D022 vanadium trialuminide, +3% isotropic strain within the (001) plane
functional: r2SCAN
remark: doubtful
density of states within about 0.2 eV of the Fermi level: 0.175 states/eV per atom

AlB2-type hafnium diboride
functional: r2SCAN
density of states within about 0.2 eV of the Fermi level: 0.088 states/eV per atom

body-centered cubic vanadium, under 4 GPa
functional: LDA
density of states within about 0.2 eV of the Fermi level: 1.643 states/eV per atom
mean Fermi velocity: 4.304 10⁵ m/s
Drude plasma energy (mean over directions): 8.933 eV
resistivity times mean free path, ρλ (mean over directions): 3.186 10⁻¹⁶ Ω m²
expt.: V (Im-3m) at ambient pressure: plasma energy = 4.9 eV (295 K, Drude fit)

tetragonal Ru2GeTa (P4/mmm)
functional: r2SCAN
density of states within about 0.2 eV of the Fermi level: 0.561 states/eV per atom
mean Fermi velocity: 3.945 10⁵ m/s
spin polarisation near the Fermi level: 34.94 %
largest spin moment on one atom: 0.352 μB

δ-titanium nitride
functional: PBE
density of states within about 0.2 eV of the Fermi level: 0.425 states/eV per atom
mean Fermi velocity: 7.051 10⁵ m/s
shear modulus (Hill average): 185.9 GPa
Young's modulus (Hill average): 455.4 GPa
elastic constant C11: 576.5 GPa
elastic constant C12: 125.9 GPa
expt.: shear modulus = 210 GPa (polycrystal, 298 K), Young's modulus = 440 GPa, C11 = 625 GPa (cubic), C12 = 165 GPa (cubic)

gamma-TiCu (P4/nmm)
functional: PW91
density of states within about 0.2 eV of the Fermi level: 0.597 states/eV per atom
mean Fermi velocity: 3.783 10⁵ m/s

tetragonal SrSi2 (strontium disilicide) (I4_1/amd), same cell size and shape as LaSi2
functional: r2SCAN
density of states within about 0.2 eV of the Fermi level: 0.243 states/eV per atom

tetragonal ZrNbN2 (P4/nmm)
functional: r2SCAN
density of states within about 0.2 eV of the Fermi level: 0.352 states/eV per atom